Crystal	Symmetry	Case	experiment	Functional	Remark	Electron work function [eV]
MoReS₄	Pmma	2D sheet, 1-layer	-	rev-vdW-DF2	-	4.47
TiTaSi₄(010)	Amm2	5.3 Å thick film	-	DFT (LDA)	-	4.59
ScNbSi2	Pmn21	(100) surface, 5.5 Å film	-	DFT (PBE)	-	3.84
marcasite iron ditelluride(001)	Pnnm	11.5 Å thick film	-	DFT (PBEsol)	doubtful	4.82
Nb2AsP	Imm2	(010) surface, 5.2 Å film	-	DFT (LDA)	-	4.66
Ta2AsP	Imm2	(010) surface, 5.1 Å film	-	DFT (PBE)	-	4.51
ordered RuGe₀.₅Si₀.₅(100)	P2₁	14.4 Å thick film	-	DFT (LDA)	-	4.77
palladium(111)	-	6.7 Å thick film	work function 5.67 eV ((111) face, from a review of measurements)	DFT (r2SCAN)	-	5.23
Ti₂Mo₂CN(100)	I4̄m2	8.5 Å thick film	-	DFT (PBE)	-	3.87
CoPtGeSi(100)	P2₁	9.6 Å thick film	-	DFT (PBE)	-	4.62
cubic titanium monocarbide(110)	-	19.9 Å thick film	work function 3.7 eV ((110) face)	DFT (PBE)	-	3.93
Ta₂NbN₃(101̄0)	P6̄2m	13.5 Å thick film	-	DFT (PBEsol)	-	4.68